Calculated properties

Calculations on Se substituting for In in Bi2Te3-type In2Te3 (R-3m) (1 in 14) with BEEF-vdW yield a near-Fermi-level density of states (DOS, window half-width ≈ 0.4 eV) of 0.314 states/eV per atom. With GGA-PBEsol, we obtain for a two-dimensional (2D) nanosheet of CoO₈Cl₂ a largest local magnetic moment (spin contribution) of 2.541 μ_B. Calculations on a substitutional Al impurity at the Si site (site 1 of 4) in ordered Hf₀.₅Ti₀.₅WSi₂ (Pm) (site fraction 1/16) with r²SCAN yield a lattice constant a of 4.899 angstrom, a unit-cell edge length b of 4.006 angstrom, a unit cell dimension c of 6.153 angstrom, a ⟨d⟩ from the doped site to its 10 NNs of 2.664 angstrom and a volumetric strain based on volume per atom of 0.529 %. With vdW-DF2, we obtain for a substitutional Al impurity at the In site (site 1 of 2) in ScIn₄GaN₆ (P3) (site fraction 1/12) (remark: doubtful: it includes the strain energy of another functional's geometry) a substitution energy of -3.41 eV. With PBEsol+SOC, we obtain for PuRu(110) surface (Pm-3m) (9.4 Å thin film) (remark: doubtful) a WF of 3.27 eV. Calculations on the (010) facet of paolovite (Pd₂Sn) (4.3 Å thin film) with r²SCAN yield a near-Fermi-level density of states (DOS, window half-width ≈ 0.2 eV) of 0.748 states/eV per atom. With r²SCAN, we obtain for a neutral Zn vacancy (site 3 of 5) in Mg2HgZn5S8 (P3m1) (64-atom cell, from the pure elements) a formation energy of 4.62 eV. Calculations on Ta₃V₂Mo₃ (Immm) with SevenNet-0 (machine-learned potential) (remark: without LO-TO splitting) yield a highest optical phonon frequency at Γ of 227 1/cm. With PET-OMAD-S (machine-learned potential), we obtain for Y₄RuIr₂(0001) surface (R-3m) (15.5 Å thin film) a specific surface energy of 0.86 J m-2. With r2SCAN+D3(BJ), we obtain for InGa5TeSe5 (Cm) an atomic volume of 26.5 Å3/atom. Calculations on a substitutional Pb impurity at the Sc site in orthorhombic perovskite scandium aluminate (site fraction 1/8) with r²SCAN yield a M_tot per cell of 1 μ_B and a largest local magnetic moment (spin contribution) of 0.205 μ_B. Calculations on a substitutional W impurity at the Bi site in Bi₂Ge₃O₉ (P6₃/m) (site fraction 1/4) with r2SCAN+rVV10 yield a substitution energy of 2.33 eV. With HSE, we obtain for ordered Mg₀.₂₅Cd₀.₂₅Hg₀.₅S (P-4m2) a lattice constant a of 4.152 angstrom, a mass per unit volume of 5.528 g/cc, a mean nearest-neighbour distance of 2.518 angstrom, a Cd–neighbour distance averaged over the 4 closest atoms of 2.548 angstrom and a Hg–neighbour distance averaged over the 4 closest atoms of 2.564 angstrom. With HISS, we obtain for a substitutional Li impurity at the Cu site in CuAuSn (I4/mmm) (site fraction 1/10) a near-Fermi-level density of states (DOS, window half-width ≈ 0.4 eV) of 0.230 states/eV per atom. Calculations on a substitutional Bi impurity at the Se site (next to 3 Ta) in TaMoS₃Se (P3m1) (site fraction 1/6) with r2SCAN+D3(BJ) yield a lattice constant a of 3.254 angstrom, a unit cell dimension c of 25.43 angstrom, a ⟨d⟩ from the doped site to its 3 NNs of 3.044 angstrom and a volumetric strain based on volume per atom of 0.590 %. Calculations on HfGeSe(100) surface (P4/nmm) (7.4 Å thin film) with r²SCAN (remark: doubtful: the gap is so narrow that the bands may be crossed or inverted) yield a calculated E_g^dir of 0.139 eV. Calculations on chalcopyrite MgSiAs2 (I-42d) with N12 yield a calculated largest energy gap near the Fermi level of 1.176 eV and a calculated ε(lowest unoccupied) − ε(highest occupied) of 1.176 eV. In experiments on it, the optical gap is 1.83 eV (at an unstated temperature). Calculations on W₅Al₆ (Cmmm) with r²SCAN yield a mass per unit volume of 10.81 g/cc, a mean nearest-neighbour distance of 2.589 angstrom, a lattice constant a of 4.417 angstrom, a unit-cell edge length b of 27.97 angstrom, a unit cell dimension c of 2.689 angstrom and a W–neighbour distance averaged over the 13 closest atoms of 2.838 angstrom. Calculations on neutral antisite As on the P sublattice in ordered GaP₀.₅As₀.₂₅Sb₀.₂₅ (P-4m2) (32-atom supercell) with HSE yield a calculated largest energy gap near the Fermi level of 1.249 eV and a calculated ε(lowest unoccupied) − ε(highest occupied) of 1.249 eV. Calculations on a substitutional Ca impurity at the Mg site in SrMg₂Rh₂ (I4/mmm) (dopant: Ca, 5.56%) with r²SCAN yield a near-Fermi-level density of states (DOS, window half-width ≈ 0.4 eV) of 0.474 states/eV per atom. With HSE12s, we obtain for Sn₃Sb₂Se₆ (P-31m) a calculated electronic band gap of 0.00 eV. Calculations on a substitutional Zn impurity at the Cu site in ScPd₂Cu (P4/mmm) (site fraction 1/8) with HSE12s yield a near-Fermi-level density of states (DOS, window half-width ≈ 0.4 eV) of 0.317 states/eV per atom. With BEEF-vdW, we obtain for CuBSSe (Cc) a direction-averaged hole mass m_h (harmonic mean) of 0.426 m_0. Calculations on Ag₅F₃Br₂(100) surface (C2/m) (20.6 Å thin film) with HSEsol+SOC (remark: doubtful: it includes the strain energy of another functional's geometry) yield a specific surface energy of 0.41 J m-2.